crystal; space group; system; method; mean atomic volume [Å^3/atom]; lab value
cristobalite-type BPO4; I-4; at 4 GPa; MACE-MPA-0 (machine-learned potential); 10.3; BPO4 (I-4) at ambient pressure: volume 10.38 Å³/atom (diffraction)
B11 AuTi; -; -; PET-OMAD-S (machine-learned potential); 16.4; AuTi (Pm-3m): volume 17.23 Å³/atom (diffraction)
cubic GaP; -; -; PBEsol; 20.1; volume 20.24 Å³/atom (diffraction)
Co2RhTa; #123; -; PBE; 13.0; -
zinc-blende GaAs; #216; under an applied pressure of 8 GPa; GFN1-xTB (tight binding); 21.6; GaAs (F-43m) at ambient pressure: volume 22.59 Å³/atom (diffraction)
rock-salt PbSe; Fm-3m; -; PBEsol; 28.3; volume 28.45 Å³/atom (120 K, diffraction)
cubic LuH2; -; -; AM05; 10.2; volume 10.62 Å³/atom (diffraction)
GaIn2ScN4; #166; -; PBEsol; 11.4; -
AlScN2; #115; -; PBEsol; 12.3; -
antiperovskite AlTi3C; -; -; PBEsol; 14.2; -
Zr3CN2; #164; -; PBEsol+SOC; 12.1; -
rock-salt ScAs; -; -; PBE; 20.6; volume 20.39 Å³/atom (diffraction)
Ru2BaP2; #139; -; PBE; 20.1; -
YTlSe2; #140; -; vdW-DF2; 33.7; -
AlGa2InAs4; #115; -; PBEsol; 24.1; -
W3Ta2; R-3m; -; r2SCAN; 16.6; -
Zn2CaAs2; #164; -; PET-MAD-S 1.6 (machine-learned potential); 20.8; volume 21.03 Å³/atom (diffraction)
β′-AgMg; -; -; r2SCAN; 18.0; volume 16.85 Å³/atom (diffraction)
AlBP2; P-4m2; at 5 GPa; PBE+D3(BJ); 14.9; -
MgZnSe2; R-3m; -3.6% uniaxial strain along [0001]; MACE-MPA-0 (machine-learned potential); 19.7; -
CuAu-ordered AlGaAs2; -; +0.8% [001] uniaxial strain; r2SCAN; 22.9; -
Pd3Mo; #139; -; PET-MAD-S 1.6 (machine-learned potential); 14.8; -
Ge5Si; P3m1; -; Tersoff (force field); 22.2; -
B20 AlPt; #198; under an applied pressure of 6 GPa; PW91; 14.4; -
VAs; #194; -; PBE; 15.3; -
MgAgAs-type SnAuSc; -; -; PET-MAD-S 1.6 (machine-learned potential); 22.5; volume 22.04 Å³/atom (diffraction)
ScLiS2; #166; -; PBEsol; 17.3; -
B1 PbTe; -; -; PBE; 35.4; volume 29.18 Å³/atom (diffraction)
CsCl-type AlRh; -; under an applied pressure of 6 GPa; PET-OMAD-S (machine-learned potential); 12.7; -
AuNa2; #140; -; PBEsol; 24.6; volume 25.31 Å³/atom (diffraction)
ZnCd2Te3; #119; -; PBEsol; 32.0; -
body-centered cubic K; -; -; PBE; 64.1; volume 71.77 Å³/atom (66 K, diffraction)